Compound, Space group, System, lab value, Method, Result
CdNaCsO2, "Pnma, no. 62", -, -, DD-r2SCANH with spin-orbit coupling, "smallest vertical gap relative to the band gap Eg, both from DD-r2SCANH 0.00 eV"
Ac3SbS3, "R3c, no. 161", -, -, r2SCAN+rVV10, formation energy -2.21 eV/atom
cobalt trifluoride, "C2/c, no. 15", -, CoF3 (R-3c): volume = 12.09 Å³/atom (diffraction), r2SCAN+U, cell volume per atom 12.0 A^3/atom
BiLi11O8, "C2/c, no. 15", -, -, DFT-r2SCAN, mass per unit volume 3.81 g/cm^3; energy relative to competing phases 22 meV per atom; energy of cohesion 3.97 eV/atom
PtLa2Si2, "Cm, no. 8", -, -, DFT-r2SCAN, net spin moment 0.00 μB/atom
MnBe2P2, P-3m1, -, -, r2SCAN+rVV10, shear modulus G 59.4 GPa; Young modulus 148 GPa
CoTe, P63/mmc, -, "formation enthalpy = -37.6 kJ/mol (NiAs type, 298 K)", DFT-PBEsol, formation energy -0.11 eV/atom
TlCdSb, "Pnma, no. 62", -, volume = 28.34 Å³/atom (diffraction), r2SCAN+rVV10, cell volume per atom 28.7 A^3/atom
U5SiSb3, "P6_3/mcm, no. 193", -, -, DFT-PBE, mass per unit volume 11.97 g/cm^3; energy relative to competing phases 46 meV per atom; energy of cohesion 5.11 eV/atom; Fermi-level density of states 3.16 per eV per atom
Re2Y5O12, "C2/m, no. 12", -, -, DFT-PBE, net spin moment 0.00 μB/atom
SrZn(CN2)2, I-42d, -, -, DFT-r2SCAN, cell volume per atom 13.7 A^3/atom
Ta3ScCs2O10, "Cm, no. 8", -, -, DFT-r2SCAN, mass per unit volume 6.42 g/cm^3; energy of cohesion 6.66 eV/atom
PtIrNiFe2, "Cm, no. 8", -, -, DFT-r2SCAN, energy change from FM to the most stable non-FM ordering 34 meV per magnetic atom
Gd3Au3Bi4, I-43d, -, -, r2SCAN+rVV10, maximum local magnetic moment 7.09 Bohr magnetons; saturation magnetisation μ_0M_s 0.00 T; energy change from FM to the most stable non-FM ordering -10 meV per magnetic atom
ZnKSb, "P6_3/mmc, no. 194", -, -, DFT-HSE06, net spin moment 0.00 μB/atom
TaTeSe, "P6_3mc, no. 186", -, -, optB86b-vdW, formation energy -0.56 eV/atom
RhV, "Cmmm, no. 65", -, -, DFT-r2SCAN, formation energy -0.44 eV/atom
VMnOF5, "P1, no. 1", -, -, r2SCAN+U, cell volume per atom 12.2 A^3/atom
SmLuO3, Cmcm, -, -, DFT-PBE, formation energy -3.38 eV/atom
LaLiO2, "P2_1/c, no. 14", compare: mixture, -, LDA against the same mixture, ΔE_LDA vs. competing-phase mixture -6 meV per atom
LiBF4, I41/amd, gap: G0W0, -, the Bethe-Salpeter equation (on r2SCAN's bands), "lowest singlet exciton binding energy from the Bethe–Salpeter equation 2.133 eV; first bright exciton energy above S1 515 meV; energy spacing from the lowest singlet exciton (S1) to the first nondark one 515 meV; total oscillator strength of the first bright excitonic transition 3.70 per nm³; oscillator strength f of the lowest-energy bright exciton, maximized over light polarization 5.5 per nm³; exciton singlet–triplet splitting 312.8 meV"
Pd3S4Cl2, "C2/m, no. 12", -, -, DFT-HSE06, calculated minimum direct band gap 1.82 eV
CuMgO2, P4/mmm, -, -, r2SCAN+rVV10, formation energy -1.60 eV/atom
hexagonal CoMnGe, -, -, -, DFT-r2SCAN, mass per unit volume 8.10 g/cm^3; energy relative to competing phases 67 meV per atom; energy of cohesion 4.12 eV/atom; Fermi-level density of states 0.37 per eV per atom